First-principles data

Q: What does LDA give for Co2B in I4/mcm?
A: The volume is 8.1 Å³ per atom.
Measurements on Co2B (I4/mcm) find a volume of 8.85 Å³/atom (diffraction).

Q: What does r2SCAN give for ordered Rb0.5Na0.5Mg0.75Zn0.25As in Fmm2 (remark: doubtful)?
A: The hole mass (harmonic mean over directions) is 0.583 m_e.